Compound & Space group & Case & Functional & Remark & Result & experimental value \\
\hline
VTa$_{3}$O$_{10}$ & Pm, No. 6 & under biaxial strain of +3% in the (001) plane, other dimensions fixed & r²SCAN & - & elastic strain energy 25.34 meV/atom; average in-plane stress (σ$_{xx}$ + σ$_{yy}$)/2 (tensile > 0) 9.417 GPa & - \\
InGa$_{2}$YN$_{4}$ & P2/m, No. 10 & - & HSE & - & calculated E$_{g}$ (direct) 1.349 eV & - \\
Co$_{4}$WTi & F-43m, No. 216 & under biaxial strain of +2.25% in the (111) plane, other dimensions fixed & GGA-PBE & - & mean NN distance 2.484 Å; smallest first-neighbour distance of titanium 2.762 Å; largest Ti–ligand distance in the first coordination shell 2.911 Å & - \\
InSbS$_{3}$ & - & two-dimensional structure & HSE06@PBE & doubtful & electron affinity (EA) 4.43 eV & - \\
MgGeO$_{2}$ & P4mm, No. 99 & P = 3 GPa & rev-vdW-DF2 & - & electron effective mass 0.79 mₑ & - \\
WC-type TaC & - & - & GGA-PBEsol & - & density of states N(E) averaged over approximately E$_{F}$ ± 0.2 eV 0.809 states/eV per atom; average band velocity magnitude at E$_{F}$ 3.758 10⁵ m/s; arithmetic mean of the Voigt and Reuss shear moduli 146.6 GPa; modulus of elasticity (Hill average) 380.2 GPa; total energy with respect to the NaCl-type structure 422.6 meV/atom & TaC (B1, Fm-3m): shear modulus 220 GPa (300 K); TaC (Fm-3m): Young's modulus 560 GPa \\
Zn2Mn3O8 & C2/m & - & r²SCAN & - & magnetic moment per atom 0.69 μB/atom & - \\
MoWS$_{2}$Se$_{2}$ & - & two-dimensional structure, biaxial strain ε$_{∥}$ = +2.25% & r²SCAN & - & electron effective mass 0.36 mₑ & - \\
A15 Nb$_{3}$Ge & - & +2% isotropic strain within the (110) plane & RPBE & - & density of states N(E) averaged over approximately E$_{F}$ ± 0.2 eV 1.224 states/eV per atom & - \\
CrVO4-type PVO$_{4}$ & - & non-spin-polarized & GGA-PBEsol & - & density of states N(E) averaged over approximately E$_{F}$ ± 0.4 eV 0.731 states/eV per atom; energy difference E − E$_{FM}$ (reference initialized as FM) 391.7 meV per V atom & - \\
Mn$_{9}$PtFe$_{2}$ & P4/mmm, No. 123 & -3% [100] uniaxial strain & SevenNet-0 (machine-learned potential) & - & volume per atom 11.3 Å³/atom & - \\
cubic CsCdCl3 & Pm-3m & +3% biaxial strain in the (001) plane & PBE0@PBE & - & calculated band gap E$_{g}$ 3.75 eV & unstrained CsCdCl3 (P63/mmc): optical gap 4.75 eV (optical absorption) \\